First-principles data

B19 TiPd (space group Pmma), +0.5% uniaxial strain along [001] by PBEsol => average DOS within approximately ±0.2 eV of the Fermi level 1.163 states/eV per atom, mean carrier speed at the Fermi energy 2.979 10⁵ m/s, E_strain 0.154 meV/atom, uniaxial stress (tension positive) 0.921 GPa
orthorhombic Au2CdSnS4 (space group Pmn21) by r2SCAN => ΔHf -0.32 eV atom⁻¹
Pd2Si3 (space group P63/mmc) by HSE06 => theoretical VBM–CBM gap 0.00 eV
cubic Cr7Ge (space group Pm-3), +1% biaxial strain in the (111) plane by PBEsol => theoretical VBM–CBM gap 0.00 eV
monoclinic ZrTi3Co2Ni2Ge4 (space group Pm), at 6 GPa by HSE06 => mean atomic volume 13.5 Å3/atom
orthorhombic Ca3SiO (space group Imma), +1% uniaxial strain along [100] by HSE06 => mean atomic volume 21.1 Å3/atom; vs measured: unstrained Ca3SiO (Pnma): volume 20.98 Å³/atom (diffraction)
trigonal Sn4S5Te3 (space group P3m1), +2% uniaxial strain along [1-100] by r²SCAN+D3(BJ) => average strain perpendicular to the loading direction -0.616 %
EuGaGe (space group P63/mmc) by PBEsol => a 4.211 angstrom, lattice parameter c 17.06 angstrom, crystal density 7.463 g cm⁻³, mean NN distance 2.684 angstrom; vs measured: a = 4.265 Å
tetragonal LaYO2Te (space group I4mm) by HSE06 => mean atomic volume 20.7 Å3/atom
tetragonal HfTiNbSn (space group P4mm), +0.8% biaxial strain in the (001) plane by r2SCAN => a 3.543 angstrom, lattice parameter c 6.270 angstrom, crystal density 9.241 g cm⁻³, mean NN distance 2.918 angstrom, shortest bond length from Sn to its first coordination sphere 2.955 angstrom, longest Sn–neighbour distance in the first coordination sphere 3.543 angstrom
monoclinic Ge4SeTe3 (space group Pm), -1.6% uniaxial strain along [100] by rev-vdW-DF2 => reciprocal of the direction-averaged inverse hole effective mass 0.127 m_0, E_strain 0.946 meV/atom, uniaxial stress (tension positive) -0.691 GPa
orthorhombic lutetium orthotantalate (space group Cmc21), on the lattice of LaTaO4 by HSE06 => theoretical VBM–CBM gap 4.91 eV